Computed values

MgZrRu4 (space group F-43m), +2% biaxial strain in the (001) plane; PET-OMAD-S (machine-learned potential); V/N 15.9 Å^3/atom
strontium platinum hydride (Sr2PtH4) (space group I4/mmm), (001) biaxial strain, ε = +2%; PBEsol; lowest optical phonon frequency at Γ (imaginary shown as negative) 80.72 cm-1
MgCdZnSe3 (space group R3m); HSEsol; compression modulus 57 GPa
gamma′-trinickel aluminide, +1% uniaxial deformation along [001]; vdW-DF2; density of states within about 0.2 eV of the Fermi energy 0.958 states/eV per atom; Fermi-surface average of vF 2.309 10⁵ m/s; spin polarization near the Fermi level -44.62 %; largest single-site spin moment (m_max) 0.248 μ_B; E(ε) − E(0) 0.365 meV per atom; tension-positive uniaxial stress 1.048 GPa [measured: unstrained Ni3Al (cubic Cu3Au type (L1_2), Pm-3m): ordered moment 0.075 μB (for Ni, magnetisation)]
ordered MoS1.5Te0.5 (space group Pm); rVV10; heat of formation -0.75 eV atom⁻¹
N2IBrCl2 (space group P-1); r2SCAN+D4; electron effective mass 1.66 m_0
ordered Rb0.5K1.5S (space group P-4m2); B1WC; theoretical Eg^dir 3.274 eV
ordered AgGaSe0.5Te1.5 (space group C2); PBEsol; compression modulus 51 GPa